Simulation summary

We ran optPBE-vdW on a thin (11-20)-oriented layer of La2Rh (t ≈ 8 Å, outermost La atoms replaced with Ce) and found that its work function is 3.29 eV.
When Br incorporated on the I sublattice in copper(I) tetraiodomercurate(II) (Cu2HgI4) (P-42m) (1 out of 16) is calculated with HSE06 hybrid DFT (remark: doubtful), the calculated widest gap near the Fermi level is 1.426 eV. When Cu2HgI4 (I-42m) is measured, the band gap is 1.96 eV (film, optical measurement).
We ran LAK on strontium metaniobate (SrNb2O6) (C2/m) (remark: doubtful) and found that its hole mass (harmonic mean over directions) is 1.391 m_e.
When Pd5Se (100) (C2/m) (11.5 Å slab) is calculated with HSE06 hybrid DFT, the calculated band gap is 0.00 eV.